Within DFT (r2SCAN), Ca2 Mn1 Nb1 O6 in P4/mmm is found to have a net magnetic moment μ of 0.4 μB per atom.
Within hybrid DFT (HSE06), S2 W1 in P6₃/mmc is found to have a calculated E_g (direct) of 2.346 eV. Experimentally, it has a smallest direct gap of 1.97 eV (spectroscopic ellipsometry).
SnPbSi2Ge4 in Fmm2 (-4.5% biaxial strain in the (001) plane) was studied in GFN1-xTB (tight binding), where its mean atomic volume equals 26 Å^3/atom.
Within DFT-PBEsol, Hg1 Mg2 Se1 Te2 in I4̄m2 (ε_biax = +2.4% in the (001) plane) is found to have a mean atomic volume of 31 Å^3/atom.